PET-MAD (a learned potential that was trained on r2SCAN), at its own relaxed structure and not DFT's predicts that orthorhombic YF3 has a mean atomic volume of 12.0 Å3/atom. In experiments on YF3 (Pnma), the volume is 11.95 Å³/atom (diffraction).